DFT results

compound & space group & system & method & remark & result & measured \\
\hline
MnCrSi$_2$ & P2$_1$ & - & BEEF-vdW & - & density 5.66 g/cm³; energy above competing phases 38 meV/atom; states at Fermi level 0.66 per eV per atom & - \\
PbZnF6 & R-3 & - & r2SCAN+rVV10 & - & bulk modulus 37 GPa & - \\
NaSbTe2 & Fd-3m & - & DFT-HSE06 & - & theoretical band gap 1.35 eV & NaSbTe2 (alloy, Fm-3m): band gap 0.47 eV \\
SnZn$_7$Cu$_{16}$Ge$_8$S$_{32}$ & P$\bar{4}$ & - & r2SCANh & - & formation energy -0.57 eV/atom & - \\
GaAuZr$_3$ & Pmc2$_1$ & - & DFT-r2SCAN & - & density 8.73 g/cm³; energy above competing phases 61 meV/atom; cohesive energy 5.17 eV/atom; states at Fermi level 0.89 per eV per atom & - \\
Ba3VSe5 & I4/mcm & - & r2SCAN+D4 & - & theoretical band gap 0.11 eV & - \\
RuCoP$_2$ (101) surface & Pmn2$_1$ & sites: 1 & RPA, on RPBE's structures & - & adsorption energy of H in the RPA -0.17 eV & - \\
InHgKCs$_2$TeS$_3$ & P2$_1$/c & - & DFT-r2SCAN & - & formation energy -1.04 eV/atom & - \\
Cd$_8$Ni$_8$Mn$_4$W & P4/m & - & DFT-r2SCAN & the magnetic order is undecided & largest atomic moment 3.37 μB; magnetisation 0.53 T; size of the spin polarisation at Fermi level 12 %; lead of parallel spins over the best other order 3 meV per magnetic atom & - \\
CaMg2P2 & P-3m1 & - & DFT-HSE06 & - & theoretical band gap 2.09 eV & - \\
HfGaSe$_3$ & P6$_3$/mmc & - & r2SCAN+rVV10 & - & bulk modulus 34 GPa & - \\
Ti$_3$N$_4$ & P6$_3$/m & - & DFT-r2SCAN & - & formation energy -1.53 eV/atom & - \\
ThGeO4 & I41/amd & - & DFT-r2SCAN & - & hole self-trapping energy 0.42 eV; depth of the self-trapped hole's level 1.66 eV & - \\
Rb3YIrO6 & R-3c & - & DFT-r2SCAN & - & mean surface energy of the equilibrium shape 0.47 J/m²; share of the equilibrium shape on its main form of face 75 %; flatness of the equilibrium shape 1; elongation of the equilibrium shape 3.07; sphericity of the equilibrium shape 0.81; formation energy of a 5 nm particle -1.813 eV per atom & - \\
NaSbO$_2$ & C2/c & - & DFT-r2SCAN & - & formation energy -1.61 eV/atom & - \\
Cu$_7$Pt$_{12}$Pd$_{12}$Os (111) surface & Pm$\bar{3}$m & slab: large & DFT-r2SCAN & - & adsorption energy of H2O by r2SCAN -0.84 eV; adsorption energy of NH3 by r2SCAN -1.58 eV; adsorption energy of H2O less that of NH3 by r2SCAN 0.75 eV & - \\
YSiBO$_5$ & P3$_1$21 & - & DFT-r2SCAN & - & shear modulus 54 GPa; Young's modulus 146 GPa & - \\
Co$_3$BaN$_2$ & P$\bar{3}$m1 & - & r2SCAN, by a search for non-collinear orders & - & net moment with spins free to turn 0.00 μB per formula unit & - \\
Bi$_3$Y$_4$S & R$\bar{3}$m & - & r2SCAN+rVV10 & - & shear modulus 41 GPa; Young's modulus 102 GPa & - \\
TlHo2(AsO4)3 & Fddd & - & r2SCAN+rVV10 & - & density 6.85 g/cm³; energy above competing phases 20 meV/atom & - \\
Y2NiCuC2 & I4/mmm & - & DFT-PBEsol & - & formation energy -0.21 eV/atom & - \\
Ag2MgO4 & I41/a & - & DFT-HSE06 & - & theoretical least direct gap 2.37 eV; theoretical band gap with spin-orbit coupling 2.38 eV & - \\
ReIn$_{19}$Bi$_{12}$O$_{48}$ & C2 & - & r2SCANh & the magnetic order is undecided & largest atomic moment 0.79 μB; magnetisation 0.02 T & - \\
CdZnI4 & P-3m1 & - & DFT-HSE06 & - & theoretical band gap 1.18 eV & - \\
Be$_{16}$Cu$_4$Pt$_3$Ge & I$\bar{4}$2m & - & DFT-r2SCAN & - & bulk modulus 162 GPa & - \\
scheelite-type VYO$_4$ & - & - & DFT-PBEsol & - & net magnetic moment 0.00 μB/atom & - \\
V$_2$Mg$_2$O$_7$ & P2$_1$/c & - & DFT-HSE06 & - & theoretical least direct gap 4.31 eV & - \\
Ti18Ta2O41 & C2 & - & r2SCAN+U & the crystal is unstable & energy to give off O2 2.46 eV per molecule & - \\
Zr3NiPt2 & Cmcm & - & DFT-r2SCAN & - & formation energy -0.94 eV/atom & - \\
Hf8Ge4Si6SbTe & Amm2 & - & DFT-r2SCAN & - & shear modulus 80 GPa; Young's modulus 199 GPa & - \\
Y$_3$Ge$_2$Sb & Pmmn & - & DFT-r2SCAN & - & density 5.86 g/cm³; energy above competing phases 55 meV/atom; cohesive energy 4.84 eV/atom; states at Fermi level 0.39 per eV per atom & - \\
ScLuGdH$_3$O$_3$ & Imm2 & - & DFT-r2SCAN & - & bulk modulus 142 GPa & - \\